Simulation summary

Compound & Space group & Case & Theory & Volume per atom [Å³/atom] & lab value \\
\hline
Ba₃CdGa & Cmcm & - & r²SCAN+rVV10 & 40.4 & - \\
Cs₂PbNb₆Cl₁₈ & R3̄ & - & r²SCAN+rVV10 & 25.0 & volume = 25.16 Å³/atom (293 K, diffraction) \\
Li₁₈PtTa₁₇O₃₆ & P3m1 & - & r2SCAN meta-GGA & 9.6 & - \\
Mg₂Ga₂Se₅ & P3̄m1 & - & HSE06+D3 & 22.3 & - \\
Ca₆GaN₅ & P6₃/mcm & - & r²SCAN+rVV10 & 17.1 & - \\
Li11Sr3 & Immm & - & r²SCAN+rVV10 & 29.1 & - \\
Ga₇Al₂₄WN₃₂ & P1 & - & r2SCAN meta-GGA & 10.7 & - \\
Ti35Al14C21P & R3 & no spin & r2SCAN meta-GGA & 13.2 & - \\
Tm₄Ga₃Si & Pmm2 & - & r2SCAN meta-GGA & 22.0 & - \\
Pr₂Tb₂ScSi₄ & P2₁/c & - & r2SCAN meta-GGA & 23.8 & - \\
Sc₃Ir₅Si₂ & P4/mbm & - & r2SCAN meta-GGA & 15.7 & - \\
ZnAlAsS & Pmm2 & - & r2SCAN meta-GGA & 21.2 & - \\